Computed values

compound; space group; case; theory; result; measured
HgBe3S2Se2; Pmm2, orthorhombic; -; GW (G₀W₀@PBE); calculated lowest direct bandgap 2.485 eV; -
Sn2Pb2S2TeSe; Pm; -1.2% uniaxial strain along [100]; GW (G₀W₀@PBEsol); calculated lowest direct bandgap 1.212 eV; -
AlPSe4; I-4; -; WC; calculated lowest direct bandgap 1.574 eV; -
orthorhombic lanthanum tantalate; -; +2% strain along [010], no Poisson relaxation; DFT-r2SCAN; calculated lowest direct bandgap 4.128 eV; -
YAlO3; P3m1; -; DFT-HSE06; calculated lowest direct bandgap 4.630 eV; -
inverse perovskite Sr3SnO; -; -; HSE12; calculated lowest direct bandgap 0.385 eV; -
SnHg2TeSSe; P21; -; CAM-B3LYP; calculated lowest direct bandgap 4.502 eV; -
SrNbNO2; P4mm, tetragonal; -; GW (G₀W₀@PBE); calculated lowest direct bandgap 3.252 eV; SrNbNO2 (alloy, I4/mcm): band gap 1.9 eV (optical absorption edge)
CaRuO4; I41/a, tetragonal; biaxial ε_∥ = -0.5%, (001) plane; DFT-HSE06; "calculated lowest direct bandgap 2.197 eV; largest single-site spin moment (m_max) 0.949 μB; strain energy E_s 0.338 meV/atom; half-trace of the in-plane stress tensor (compression negative) -0.824 GPa"; -
KAgAu2Se2; C2/m, monoclinic; -; HLE16; calculated lowest direct bandgap 3.228 eV; -
KTlH2Br4; I422, tetragonal; -; MS1; calculated lowest direct bandgap 4.183 eV; -
Pb4SSe2Te; P4mm; -; DFT-r2SCAN; calculated lowest direct bandgap 0.754 eV; -
RbCsS; F-43m, cubic; -; DD-RSH-CAM; calculated lowest direct bandgap 4.699 eV; -
Hf2N2S; Immm, orthorhombic; -; RS-DDH; calculated lowest direct bandgap 3.075 eV; -
hexagonal diamond Si; P63/mmc; +2% biaxial strain in the (11-20) plane, other dimensions held; CAM-B3LYP; "calculated lowest direct bandgap 4.377 eV; strain energy E_s 11.95 meV/atom; half-trace of the in-plane stress tensor (compression negative) 4.794 GPa"; unstrained Si (Fd-3m): smallest direct gap 3.48 eV
Sc4Al3N7; R3m, rhombohedral; -; HISS; calculated lowest direct bandgap 3.194 eV; -